Ac1 Cu1 O6 Se1 in P312 was studied in r²SCAN (remark: without LO-TO splitting), where its maximum zone-center phonon frequency (no LO-TO splitting) equals 714 cm-1. Within r²SCAN, B3 In1 N2 Sb2 in P-4m2 (remark: without LO-TO splitting) is found to have a maximum zone-center phonon frequency (no LO-TO splitting) of 697 cm-1. S1 Se1 Te4 Zn6 in I222 was studied in GGA-PBEsol (remark: without LO-TO splitting), where its maximum zone-center phonon frequency (no LO-TO splitting) equals 273 cm-1. Within GGA-PBEsol, O4 Sc1 V1 in P2/c (at p = 3 GPa) (remark: without LO-TO splitting) is found to have a maximum zone-center phonon frequency (no LO-TO splitting) of 856 cm-1. Experimentally, O4 Sc1 V1 (I41/a) at ambient pressure has a highest zone-centre phonon of 826.1 cm⁻¹ (powder, Raman). Within r²SCAN, alpha-V2O5 in Pmmn (under biaxial strain of +1% in the (001) plane) (remark: without LO-TO splitting) is found to have a maximum zone-center phonon frequency (no LO-TO splitting) of 1041 cm-1. Experiment gives unstrained V2O5 (Pmmn) a highest zone-centre phonon of 992 cm⁻¹ (Raman spectroscopy). ZnMg in R-3m was studied in r²SCAN (remark: without LO-TO splitting), where its maximum zone-center phonon frequency (no LO-TO splitting) equals 256 cm-1. RhTeS2 in C2/m (+1.6% biaxial strain in the (001) plane) was studied in HSE (remark: without LO-TO splitting), where its maximum zone-center phonon frequency (no LO-TO splitting) equals 367 cm-1. As1 In3 S2 Se4 in Cm (at the lattice parameters of Sb3AsS2Se4) was studied in MACE-MPA-0+D3(BJ) (machine-learned potential) (remark: without LO-TO splitting), where its maximum zone-center phonon frequency (no LO-TO splitting) equals 261 cm-1.